Within HSE06, BaNiGe (Pnma) is found to have a DOS within ~0.4 eV of E$_F$ of 0.418 states/eV per atom.

When WNi4 (alloy, Fm-3m) is measured, the Young's modulus is 253 GPa (film, nanoindentation). Within PBEsol, WNi4 (C2/m) is found to have a DOS within ~0.4 eV of E$_F$ of 1.437 states/eV per atom, a near-E$_F$ spin polarization of -37.71 %, an arithmetic mean of the Voigt and Reuss shear moduli of 57.08 GPa, a Young's modulus (Voigt–Reuss–Hill average) of 158.2 GPa, a maximum site-projected spin moment of 0.563 Bohr magnetons and a Poisson's ratio from the Hill-averaged bulk and shear moduli of 0.385.

Within r2SCAN+rVV10, tetragonal Pt$_2$Co$_2$SiGe (P4mm, #99) is found to have a DOS within ~0.4 eV of E$_F$ of 0.555 states/eV per atom, a near-E$_F$ spin polarization of -66.89 % and a maximum site-projected spin moment of 1.011 Bohr magnetons.

A substitutional W impurity at the Ta site (site 2 of 2) in tetragonal intermetallic Ti$_3$Ta$_2$NbRu$_6$ (P4mm, #99) (on 1 of 4 sublattice sites) was studied in SCAN, where its DOS within ~0.4 eV of E$_F$ equals 0.763 states/eV per atom.

hexagonal intermetallic Ni$_6$ZnSn (P$\bar{6}$m2, #187) was studied in r2SCAN+rVV10, where its DOS within ~0.4 eV of E$_F$ equals 0.828 states/eV per atom, its near-E$_F$ spin polarization equals -43.01 % and its maximum site-projected spin moment equals 0.318 Bohr magnetons.

A substitutional Rh impurity at the Ta site in trigonal tantalum boride TaB$_2$ (P$\bar{3}$m1, #164) (on 1 of 18 sublattice sites) was studied in r2SCAN, where its DOS within ~0.4 eV of E$_F$ equals 0.257 states/eV per atom.

Within GAM, hexagonal intermetallic LaZrNi$_4$Ga$_2$ (P$\bar{6}$m2, #187) is found to have a DOS within ~0.4 eV of E$_F$ of 0.760 states/eV per atom.

Within TM, tetragonal intermetallic Ta$_8$V$_8$Fe$_5$Co$_3$ (P422, #89) is found to have a DOS within ~0.4 eV of E$_F$ of 1.208 states/eV per atom.